{"formula": "AlCaF5", "sg": "Cmcm", "xc": "hybrid DFT (HSE06)", "theoretical minimum direct band gap [eV]": 8.79}
{"formula": "FeCsSe2", "sg": "C2/c", "xc": "r²SCAN+rVV10", "theoretical minimum direct band gap [eV]": 1.38}
{"formula": "Zn2Ru2O5", "sg": "C2/m", "xc": "DFT (r2SCAN)", "theoretical minimum direct band gap [eV]": 0.82}
{"formula": "Be3SiB2", "sg": "P42/nmc", "xc": "hybrid DFT (HSE06)", "theoretical minimum direct band gap [eV]": 0.94}
{"formula": "BaMgMnN2", "sg": "P4/nmm", "xc": "hybrid DFT (HSE06)", "theoretical minimum direct band gap [eV]": 0.82}
{"formula": "RuCu2O4", "sg": "P2/m", "xc": "DFT (r2SCAN)", "theoretical minimum direct band gap [eV]": 0.15}
{"formula": "Mn2Mg3N4", "sg": "C2/m", "xc": "hybrid DFT (HSE06)", "theoretical minimum direct band gap [eV]": 2.67, "density [g cm⁻³]": 4.08}
{"formula": "CuMnO2", "sg": "C2/m", "xc": "hybrid DFT (HSE06)", "theoretical minimum direct band gap [eV]": 2.50}
{"formula": "Ga2SrBaSe5", "sg": "Pca21", "xc": "DFT (r2SCAN)", "theoretical minimum direct band gap [eV]": 2.06}
{"formula": "DyK3F6", "sg": "Fm-3m", "xc": "hybrid DFT (HSE06)", "remark": "4f levels left out", "theoretical minimum direct band gap [eV]": 7.93, "theoretical band gap including spin-orbit coupling [eV]": 7.85}
{"formula": "Ba3As2O8", "sg": "R-3m", "xc": "r²SCANh", "theoretical minimum direct band gap [eV]": 6.41, "density [g cm⁻³]": 5.61, "energy above the lowest-energy combination of other phases [meV/atom]": -175, "measured": "density = 5.6 g/cm³ (trigonal)"}
{"formula": "WV2O7", "sg": "P21/c", "xc": "r²SCAN+U+rVV10", "theoretical minimum direct band gap [eV]": 0.76}
{"formula": "CrFeO3", "sg": "R-3", "xc": "r²SCAN+U", "theoretical minimum direct band gap [eV]": 1.76, "measured": "CrFeO3 (alloy, R-3c): band gap = 1.67 eV (diffuse reflectance at room temperature)"}
{"formula": "BCT-ZnO", "xc": "DFT (r2SCAN)", "theoretical minimum direct band gap [eV]": 1.21, "measured": "ZnO (P63mc): band gap = 3.2 eV (bulk)"}
{"formula": "YLiTeSe", "sg": "R3m", "xc": "hybrid DFT (HSE06)", "theoretical minimum direct band gap [eV]": 2.98, "theoretical band gap including spin-orbit coupling [eV]": 1.49}
{"formula": "rhombohedral CuLaO3", "xc": "r²SCAN+U", "theoretical minimum direct band gap [eV]": 1.14}